First-principles data

Q: What does PBE0+SOC give for TiAg$_{4}$S$_{4}$ (I$\bar{4}$2m) (lattice fixed to that of Ag$_{4}$TiSe$_{4}$)?
A: The calculated direct band gap is 3.394 eV.

Q: What does SevenNet-l3i5 (machine-learned potential) give for Al$_{4}$Ru$_{5}$W (P4/mmm) (remark: without LO-TO splitting)?
A: The top zone-centre optical mode is 360 cm⁻¹.

Task: estimate the HISS result for AgSrGe$_{3}$ (I4mm) (remark: doubtful: differences from other cells or methods may come from unequal k-meshes, smearings or other settings; without LO-TO splitting).
Answer: top zone-centre optical mode 226 cm⁻¹

Task: estimate the HSE06 result for CuBi2MnO6 (C2/m) (remark: not the ground state).
Answer: formation energy -1.13 eV/atom

Task: estimate the MVS result for Mn$_{2}$ScSi$_{2}$ (I4/mmm).
Answer: net magnetization 0.96 Bohr magnetons per atom

Q: What does r2SCAN+D3(BJ) give for LaAl (Pm$\bar{3}$m) (lattice fixed to that of MgLa)?
A: The DOS within ~0.2 eV of E$_{F}$ is 0.372 states/eV per atom, the Fermi velocity averaged over the Fermi surface is 5.156 10⁵ m/s, the ħω_p (directional average) is 3.118 eV and the ρ$_{0λ}$ averaged over transport directions is 33.65 10⁻¹⁶ Ω m².

Task: estimate the PBEsol result for KIBr$_{2}$ (P6$_{3}$/mmc).
Answer: ε$_{∞}$ (isotropic average) 3.032, long-wavelength index of refraction (isotropic average) 1.741 and birefringence Δn (n$_{e}$ − n$_{o}$) 0.679

Task: estimate the vdW-DF3-opt1 result for BaSiF$_{6}$ (R$\bar{3}$m).
Answer: calculated band-gap energy 7.57 eV

Q: What does r2SCAN+D3(BJ) give for rhombohedral MoS$_{2}$ (remark: without LO-TO splitting)?
A: The top zone-centre optical mode is 471 cm⁻¹.
In experiments on MoS2 (P63/mmc), the highest zone-centre phonon is 470 cm⁻¹ (300 K, infrared reflectivity).

Task: estimate the LC-ωPBE result for SnZnP$_{2}$ (P$\bar{4}$m2).
Answer: calculated band-gap energy 5.75 eV
As measured, SnZnP2 (chalcopyrite, I-42d) has a band gap of 1.45 eV (300 K, direct, undoped).

Q: What does HSE06 give for Cd$_{2}$KCsSPo$_{2}$ (Cm)?
A: The calculated band-gap energy is 1.67 eV.

Task: estimate the r2SCAN result for Pb$_{5}$Te$_{3}$SSe (Cm) (remark: without LO-TO splitting).
Answer: top zone-centre optical mode 169 cm⁻¹